Simulation summary

Formula	Symmetry	Case	experiment	Theory	Remark	Result
triclinic Lu4Sc2RhO12	P1	-	-	DFT-PBEsol	-	ΔE_f -3.0 eV atom⁻¹
GaAl4Sb5	I-4m2	-	-	DFT-PBEsol	-	hole eff. mass (directional harmonic avg.) 0.144 mₑ; shear modulus (VRH average) 29.28 GPa; Hill-averaged Young's modulus 74.28 GPa; single-crystal elastic constant C11 97.89 GPa; single-crystal elastic constant C12 22.75 GPa
orthorhombic Sc4SbS2	Cmcm	-3% equibiaxial strain in (001)	-	DFT (r2SCAN)	-	cell volume per atom 20 Å³/atom
CoPt7	I4/mmm	+1.6% biaxial strain in the (001) plane	-	SOGGA	-	cell volume per atom 15 Å³/atom
rhombohedral ScInGaCrO6	R3	-	-	PBEsol+SOC	-	magnetic moment per atom 0.3 μB per atom
orthorhombic Y3Sc2InN6	Pmm2	-	-	DFT (r2SCAN)	-	ΔE_f -1.7 eV atom⁻¹
rhombohedral CuInSe2	R-3m	-1.5% equibiaxial strain in (0001)	-	HISS	-	E_strained − E_unstrained 4.271 meV atom⁻¹; ⟨σ_∥⟩ (tension positive) -2.259 GPa
orthorhombic C8O4Te2	Pnnm	-	-	rVV10	-	min. optical phonon freq. at Γ (imag. as negative) 21.25 cm-1
Pt5CdSi	P4/mmm	-	-	HISS+SOC	-	cell volume per atom 16 Å³/atom
tetragonal SrPdCuAsSb	P4/nmm	-	-	MACE-MPA-0 (machine-learned potential)	-	shear modulus (VRH average) 22.81 GPa; Hill-averaged Young's modulus 61.03 GPa; single-crystal elastic constant C11 88.78 GPa; single-crystal elastic constant C12 40.68 GPa; single-crystal elastic constant C13 51.55 GPa; single-crystal elastic constant C33 103.2 GPa
trigonal KIrO2	P-3m1	-	-	DFT-PBEsol	doubtful	m_e* 0.92 mₑ
TiZrPtS6	P3m1	at 3 GPa	-	HSE06+D3(BJ)	-	computed minimum direct band gap 0.716 eV
rhombohedral Se	R-3	-	volume = 27.51 Å³/atom (diffraction)	rev-vdW-DF2	-	cell volume per atom 26 Å³/atom
rhombohedral BaSrCd2	R3m	-	-	DFT (r2SCAN)	-	density of states within about 0.2 eV of the Fermi energy 0.830 states/eV per atom; Fermi-surface average of v_F 3.506 10⁵ m/s; shear modulus (VRH average) 8.18 GPa; Hill-averaged Young's modulus 20.79 GPa; single-crystal elastic constant C11 42.90 GPa; single-crystal elastic constant C12 14.31 GPa
orthorhombic TaMo6	Fmmm	-	-	hybrid DFT (HSE06)	doubtful	relative energy vs. the I4/mmm polymorph 65.13 meV atom⁻¹
InAl3S4	P63mc	-	-	B1WC	-	computed band gap 2.1 eV
orthorhombic NbPd6Cu	Amm2	+1% equibiaxial strain in (010)	-	DFT-PBEsol	-	cell volume per atom 15 Å³/atom
ReMoVSe5Te	Cm	-	-	HSE06+D3	doubtful: the k-points may have missed a band edge, or a crossing of bands	computed minimum direct band gap 1.411 eV
rhombohedral Sc4CdCu2Zn	R-3m	-	-	DFT-PBEsol	-	single-crystal elastic constant C33 160.3 GPa; single-crystal elastic constant C44 33.22 GPa; Poisson's ratio from the Hill-averaged bulk and shear moduli 0.309; polycrystalline longitudinal elastic wave velocity v_l 5.000 km/s; transverse acoustic velocity v_T in polycrystalline form 2.630 km/s; Debye temperature from elastic wave velocities 333.4 K
Hf4CdGaN2	P-6m2	-	-	PET-OMat-S (machine-learned potential)	-	compression modulus 140 GPa
monoclinic Sc6Bi2SbTe3	C2/m	-	-	r²SCAN+SOC	-	density of states within about 0.4 eV of the Fermi energy 0.580 states/eV per atom
orthorhombic CePtZn2	Cmcm	-	-	DFT-PBEsol	-	ΔE_f -0.6 eV atom⁻¹
tetragonal BaPb2GaO4F	I4/mcm	-	-	hybrid DFT (HSE06)	-	ΔE_f -1.9 eV atom⁻¹
hexagonal Au5Zn	P-62m	-	-	PET-OMat-S (machine-learned potential)	-	cell volume per atom 18 Å³/atom